With GGA-PBEsol, we obtain for LiAlSe2 in Aem2 a G_VRH of 15.87 GPa, a Young's modulus E in the Hill approximation of 41.74 GPa, a frequency of the highest optical mode at Γ in the computed cell of 419.8 cm^-1, a 50th-percentile optical transition energy of 5.774 eV, an energy relative to the I-42d ordering of 49.01 meV/atom and a VRH Poisson's ratio of 0.315. With r²SCAN, we obtain for CrCo3 in Pmmm (remark: doubtful) a G_VRH of 94.48 GPa, a Young's modulus E in the Hill approximation of 246.5 GPa, a VRH Poisson's ratio of 0.305, a longitudinal sound speed in the polycrystalline material of 6.213 km s⁻¹, a transverse elastic wave velocity in the polycrystal of 3.293 km s⁻¹ and a Debye temperature Θ_D from the average sound velocity of 494.1 K. With optB88-vdW, we obtain for wurtzite mercury(II) telluride a G_VRH of 10.33 GPa, a Young's modulus E in the Hill approximation of 28.20 GPa, a C11 of 49.08 GPa, a C12 of 30.74 GPa, a C13 of 23.21 GPa and a C33 of 60.36 GPa. Measurements on HgTe (F-43m) find a shear modulus of 14.7 GPa and a Young's modulus of 39.4 GPa (290 K, Hill average from single-crystal stiffnesses). With PET-MAD-S 1.6 (machine-learned potential), we obtain for KAuCdTe2 in P2/c a G_VRH of 5.68 GPa, a Young's modulus E in the Hill approximation of 15.32 GPa, a VRH Poisson's ratio of 0.349, a longitudinal sound speed in the polycrystalline material of 2.058 km s⁻¹, a transverse elastic wave velocity in the polycrystal of 0.991 km s⁻¹ and a Debye temperature Θ_D from the average sound velocity of 101.7 K. Calculations on GaCoF6 in R-3 with CHGNet 0.3.0 (machine-learned potential) yield a G_VRH of 18.60 GPa, a Young's modulus E in the Hill approximation of 47.76 GPa, a C11 of 53.28 GPa, a C12 of 16.48 GPa, a C13 of 33.41 GPa and a C33 of 76.81 GPa. Calculations on Ag2MgI4 in Cmmm with GGA-PBEsol yield a G_VRH of 8.47 GPa, a Young's modulus E in the Hill approximation of 23.27 GPa, a VRH Poisson's ratio of 0.374, a longitudinal sound speed in the polycrystalline material of 2.696 km s⁻¹ and a transverse elastic wave velocity in the polycrystal of 1.208 km s⁻¹. Calculations on Be2Zn2STe3 in R3m with PET-OMat-S (machine-learned potential) yield a G_VRH of 31.49 GPa, a Young's modulus E in the Hill approximation of 78.85 GPa, a C11 of 97.63 GPa, a C12 of 30.14 GPa, a C13 of 26.73 GPa and a C33 of 114.9 GPa. Calculations on Sr2LaInTe4 in P2/m with GGA-PBEsol yield a G_VRH of 19.41 GPa, a Young's modulus E in the Hill approximation of 49.38 GPa, a VRH Poisson's ratio of 0.272, a longitudinal sound speed in the polycrystalline material of 3.357 km s⁻¹, a transverse elastic wave velocity in the polycrystal of 1.878 km s⁻¹ and a Debye temperature Θ_D from the average sound velocity of 189.5 K. With GGA-PBEsol, we obtain for ordered Ga0.5Al0.5As0.5Sb0.5 in P3m1 a G_VRH of 31.26 GPa, a Young's modulus E in the Hill approximation of 79.51 GPa, a C11 of 100.3 GPa, a C12 of 39.36 GPa, a C13 of 28.79 GPa and a C33 of 128.9 GPa. With rigid-ion Morse (force field), we obtain for Sr2Sc2O5 in P4/mmm a G_VRH of 48.81 GPa, a Young's modulus E in the Hill approximation of 128.8 GPa, a C11 of 219.6 GPa, a C12 of 158.8 GPa, a C13 of 50.58 GPa and a C33 of 164.6 GPa. With EAM (force field), we obtain for TiPt4Cu in F-43m a G_VRH of 30.97 GPa, a Young's modulus E in the Hill approximation of 87.16 GPa, a C11 of 195.4 GPa, a C12 of 137.4 GPa, a C44 of 32.33 GPa and a VRH Poisson's ratio of 0.407. Calculations on RbAsCl4 in C2 with SevenNet-l3i5 (machine-learned potential) (remark: doubtful: it relaxed to a cell whose proportions differ from the given one's by over 8%) yield a G_VRH of 2.81 GPa, a Young's modulus E in the Hill approximation of 7.40 GPa, a VRH Poisson's ratio of 0.318, a longitudinal sound speed in the polycrystalline material of 2.097 km s⁻¹, a transverse elastic wave velocity in the polycrystal of 1.084 km s⁻¹ and a Debye temperature Θ_D from the average sound velocity of 110.5 K. Calculations on Ti6ZnGa in Pm-3 with PET-OMat-S (machine-learned potential) yield a G_VRH of 66.52 GPa, a Young's modulus E in the Hill approximation of 166.7 GPa, a C11 of 240.3 GPa, a C12 of 48.76 GPa, a C44 of 51.94 GPa and a VRH Poisson's ratio of 0.253. With PET-OMat-S (machine-learned potential), we obtain for Pd6CuAu in P2/m a G_VRH of 42.28 GPa, a Young's modulus E in the Hill approximation of 116.2 GPa, a VRH Poisson's ratio of 0.374, a longitudinal sound speed in the polycrystalline material of 4.151 km s⁻¹, a transverse elastic wave velocity in the polycrystal of 1.860 km s⁻¹ and a Debye temperature Θ_D from the average sound velocity of 251.8 K. Calculations on RuIrCo in Pmm2 with PET-OMat-S (machine-learned potential) yield a G_VRH of 161.2 GPa, a Young's modulus E in the Hill approximation of 394.8 GPa, a VRH Poisson's ratio of 0.225, a longitudinal sound speed in the polycrystalline material of 5.515 km s⁻¹, a transverse elastic wave velocity in the polycrystal of 3.286 km s⁻¹ and a Debye temperature Θ_D from the average sound velocity of 459.8 K. Calculations on Cu2InBTe4 in I-4 with SevenNet-0 (machine-learned potential) yield a G_VRH of 12.86 GPa, a Young's modulus E in the Hill approximation of 35.63 GPa, a C11 of 62.35 GPa, a C12 of 44.85 GPa, a C13 of 46.64 GPa and a C33 of 66.01 GPa.